[hybrid DFT (HSE06)] In4AlP5 (I-4): theoretical direct gap Eg,dir = 1.722 eV [experiment: Al0.2In0.8P (P63mc): band gap 1.8 eV (nanostructure, 300 K, broad cathodoluminescence peak assigned to the shell)]
[DFT-PBEsol] PbSe, sheet, -2% biaxial strain in its plane: theoretical direct gap Eg,dir = 0.998 eV
[hybrid DFT (HSE06)] TlPbI₃ (Pm3̄m), at p = 2 GPa: theoretical direct gap Eg,dir = 1.627 eV [experiment: TlPbI3 (Cmcm) at ambient pressure: band gap 2.3 eV]
[HSE06@PBE] InGaAl₄N₆ (Cm), (010) plane strained biaxially by -3%, remaining dimensions unchanged: theoretical direct gap Eg,dir = 3.865 eV
[HSE06@PBE] LiSbO2 (P4mm) (remark: doubtful: the step to a band edge, which was taken from another method's bands, may not hold here): theoretical direct gap Eg,dir = 2.132 eV
[DFT-PBE] AlInO₃ (R32): theoretical direct gap Eg,dir = 2.885 eV
[PBE0@PBE] GaInY₂N₄ (P2/m): theoretical direct gap Eg,dir = 3.571 eV
[GW (G₀W₀@LDA)] CsLi₃S₂ (P3̄m1), -2% (0001) biaxial strain: theoretical direct gap Eg,dir = 4.651 eV
[SCAN] LiAgTaNbO₆ (R3), fixed NaLiTaNbO₆ cell: theoretical direct gap Eg,dir = 2.476 eV
[DFT-PBEsol] PbF₂ (Fm3̄m): theoretical direct gap Eg,dir = 4.282 eV [experiment: band gap 5.0 eV (cubic)]
[PBE0@PBE] In2GaAlO6 (R3): theoretical direct gap Eg,dir = 4.657 eV
[hybrid DFT (HSE06)] Mg₄As₂O₉ (P3̄c1): theoretical direct gap Eg,dir = 4.936 eV